wurtzite InP (P63mc) was studied in HSE06 hybrid DFT, where its computed energy band gap equals 1.30 eV. Experiment gives InP (P63mc) a band gap of 1.42 eV (nanostructure, 300 K, photoluminescence).